Formula & Symmetry & Case & Theory & Remark & Result & experiment \\
\hline
Ge$_3$Zr$_5$ & No. 140 & - & r2SCAN meta-GGA & - & shear modulus G 77 GPa; modulus of elasticity in tension 191 GPa & - \\
Al$_2$Se$_3$ (aluminum selenide) & No. 44 & - & HSE06 hybrid DFT & - & computed minimum direct band gap 2.45 eV; computed band gap with SOC 2.45 eV & Al2Se3 (defect wurtzite, P63mc): band gap = 3.1 eV (300 K); Al2Se3 (wurtzite, P63mc): band gap = 3.1 eV (298 K) \\
Pt11Ge6 & C222 & (041) surface & r2SCAN meta-GGA & - & specific surface energy 1.17 J/m² & - \\
ordered LaCuSe$_{1.5}$S$_{0.5}$ & No. 4 & elements: metals & r2SCAN meta-GGA & another defect is cheaper & formation energy E$_f$ of the most favorable swap defect between two different elements 2.76 eV & - \\
Al$_2$MgSe$_4$ & No. 82 & - & r2SCAN+rVV10 & - & shear modulus G 21 GPa; modulus of elasticity in tension 55 GPa & - \\
Mg2Ni2Ta2O9 & Pbcn & - & r2SCAN+U & - & atomic volume 10.7 Å³/atom & - \\
C$_{15}$FeSi$_{16}$ & No. 8 & element: Fe & r2SCAN+U (U by linear response) & with U alone & r2SCAN+U+V max. site moment 0.00 Bohr magnetons & - \\
N$_7$Y$_4$Zr$_4$ & No. 10 & - & r2SCAN meta-GGA & - & atomic volume 14.2 Å³/atom & - \\
Zr15Ag2Hg2Sn & P42/m & (210) surface & r2SCAN+rVV10 & - & specific surface energy 2.12 J/m² & - \\
NbPtAl & Cmcm & (113) surface & r2SCAN meta-GGA & - & specific surface energy 2.17 J/m² & - \\
InBO$_3$ (indium borate) & No. 155 & - & r2SCAN meta-GGA & - & atomic volume 11.0 Å³/atom & InBO3 (R-3c): volume = 10.36 Å³/atom (296 K, diffraction) \\
FeMoO4 & P-1 & - & r2SCAN+U & - & maximum local magnetic moment 3.39 Bohr magnetons; saturation magnetization 0.00 T; magnetic energy difference ΔE = E$_{other}$ − E$_{FM}$ (lowest-energy other order) -8 meV per magnetic atom & - \\
ordered Cs$_{0.75}$K$_{2.25}$B$_6$O$_{10}$Br & No. 8 & - & r2SCAN meta-GGA & - & formation energy per atom -2.53 eV per atom & - \\
α-lithium aluminate & - & - & r2SCAN meta-GGA & - & CB to CB+1 separation ΔE at the CBM k-point 1.92 eV; closest approach in energy of the top valence band to the next lower band around the VBM 0.06 eV; lowest hole effective mass in any crystal direction 0.91 m0; largest principal effective mass of holes 4.13 m0; energy separation between the VBM and the opposite-spin valence band edge 0.00 eV; energy separation between the highest and second-highest valence bands at the VBM k-point 0.38 eV & - \\
LaO$_4$Sr$_3$ & No. 123 & (1 1 1) surface & r2SCAN+rVV10 & - & specific surface energy 0.86 J/m² & - \\
C$_3$Ti$_5$V & No. 12 & - & r2SCAN meta-GGA & - & compression modulus 203 GPa & - \\
Ir2Pt & P-3m1 & - & r2SCAN meta-GGA & - & compression modulus 336 GPa & - \\
InSn$_3$ & No. 115 & - & r2SCAN+rVV10 & - & total magnetic moment per atom 0.00 μB/atom & - \\
CrO$_6$Ti$_2$ & No. 51 & - & r2SCAN meta-GGA & - & computed band gap E$_g$ 0.00 eV & - \\
InNb$_5$Te$_3$ & No. 8 & - & r2SCAN+rVV10 & - & total magnetic moment per atom 0.00 μB/atom & - \\
Cs$_8$O$_{16}$TeW$_3$ & No. 6 & (0 1 0) surface & r2SCAN meta-GGA & - & specific surface energy 0.23 J/m² & - \\
SnS$_2$ (tin disulfide) & No. 227 & (1 1 1) surface & r2SCAN+rVV10 & - & IP 6.01 eV & SnS2 (P-3m1): ionisation energy = 6.44 eV (single crystal, 300 K, slight surface contamination, possible band bending, XPS) \\
CsGa$_4$IrSb$_2$ & No. 123 & - & r2SCAN meta-GGA & - & formation energy per atom -0.39 eV per atom & - \\
InSbO$_4$ (indium antimonate) & No. 14 & - & HSE06 hybrid DFT & - & computed band gap E$_g$ 2.81 eV & - \\